DFT results

Compound & Space group & System & Method & Volume [Å³ per atom] & experimental value \\
\hline
Cd3Hg2S5 & Imm2 & +1.5% biaxial strain in the (001) plane & Stillinger-Weber (force field) & 25.4 & - \\
MnPd3Ag4 & Immm & - & DFT (PBEsol) & 15.5 & - \\
C8H7BrO2 & P-1 & - & HSE06+D3 & 10.8 & volume 10.70 Å³/atom (173 K, diffraction) \\
NaCl-type InP & - & [110] axis strained uniaxially by +2.4% & HSE06 hybrid DFT & 20.7 & unstrained InP (F-43m): volume 25.41 Å³/atom (diffraction) \\
SrCu$_2$O$_2$ & No. 141 & -1.5% biaxial strain parallel to (100) & rigid-ion Morse (force field) & 13.4 & - \\
CoPd$_3$ & No. 194 & - & PET-OMat-S (machine-learned potential) & 14.4 & - \\
Pt$_3$Sn & No. 225 & - & PET-MAD-S 1.6 (machine-learned potential) & 16.4 & Pt3Sn (Pm-3m): volume 16.00 Å³/atom (diffraction) \\
Ta$_3$Si$_5$C$_8$ & No. 156 & - & DFT (PBEsol) & 11.7 & - \\
Ba$_4$SO$_3$ & No. 215 & - & DFT-LDA & 27.9 & - \\
MgZn$_5$Se$_6$ & No. 146 & - & r2SCAN meta-GGA & 23.3 & - \\
TaNi$_2$Mo$_8$ & No. 12 & - & EAM (force field) & 15.3 & - \\
ordered Cd$_{0.2}$Hg$_{0.2}$Zn$_{0.6}$Te & No. 160 & - & r2SCAN meta-GGA & 31.3 & - \\